Simulation summary

With DFT (PBE), we obtain for Si substituting for Al (site 1 of 2) in ScAl3N4 (Pmm2) (16.7% Si) a calculated largest spacing between adjacent energy levels near the Fermi level of 2.228 eV and a calculated energy of the lowest unoccupied state relative to the highest occupied state of 0.000 eV.
Calculations on AlGa3 (No. 221) with r2SCAN meta-GGA yield a density of 5.739 g/cm^3, an average nearest-neighbor distance of 2.891 Å, an average nearest-neighbor distance around Al (CN = 12) of 2.891 Å and an average nearest-neighbor distance around Ga (CN = 12) of 2.891 Å.
With DFT (PBE), we obtain for a (10-11)-oriented mitrofanovite Pt3Te4 surface (10.4 Å thick) a calculated electronic band gap of 0.0 eV. Measurements on bulk Pt3Te4 (trigonal layered mitrofanovite, R-3m) find a band gap of 0 eV (metallic, no gap).
Calculations on a (11-20)-oriented MoSiC2 surface (No. 160) (6.2 Å thick) with DFT (PBE) yield a work function of 4.6 eV.
Calculations on Si5C3Ge2 (Cm) with r2SCAN+rVV10 yield an electronic density of states near the Fermi level (within about 0.4 eV) of 0.155 states/eV per atom.
With DFT-LDA, we obtain for a (10-11)-oriented Ag surface (No. 166) (12.3 Å thick) (remark: doubtful: it includes the strain energy of another functional's geometry) a surface formation energy of 1.2 J/m^2. Experimentally, Ag (Fm-3m) has a mean surface energy of 1.14 J/m² (crystal-vapor).
Calculations on a (101)-oriented Mn2B surface (No. 140) (6.4 Å thick) with BLYP (remark: doubtful) yield a work function of 3.9 eV.
With DFT-LDA, we obtain for a (110)-oriented chalcopyrite MgSnAs2 surface (No. 122) (4.3 Å thick) a calculated electronic band gap of 1.2 eV.
Calculations on the neutral O vacancy (next to 3 Mg and 3 Zn) in Mg2ZnO3 (No. 11) (24-atom cell, chemical potentials of the pure elements) with DFT (PBEsol) yield a formation enthalpy of 5.1 eV.
Calculations on a Sn-on-Ti substitution in Hf3TiN2 (No. 9) (1 out of 6) with DFT (PBE) yield an electronic density of states near the Fermi level (within about 0.4 eV) of 0.519 states/eV per atom.
With HSE06@PBE, we obtain for a (100)-oriented LaSiGeTaO8 surface (No. 119) (3.5 Å thick) an ionisation energy of 7.9 eV.
With PET-OMAD-S (machine-learned potential), we obtain for Mg4Cd4S4TeSe3 (No. 44) a B_0 of 50 GPa.
With PET-OMat-S (machine-learned potential), we obtain for Si3Ge2Sn (No. 156) (remark: without LO-TO splitting) a highest phonon wavenumber at q = 0 (without LO–TO splitting) of 450 cm⁻¹.
With HSE06+D3(BJ), we obtain for the (110) surface of cubic KBH4 (F-43m) (4.7 Å film) an E_vac − E_CBM of 1.1 eV.
With DFT (PBE), we obtain for a (11-20)-oriented HfNb2VC4 surface (No. 160) (6.3 Å thick) an electronic density of states near the Fermi level (within about 0.2 eV) of 0.456 states/eV per atom.
With DFT (PBEsol), we obtain for YScGeSiO7 (P1) an atomic volume of 13 Å3/atom.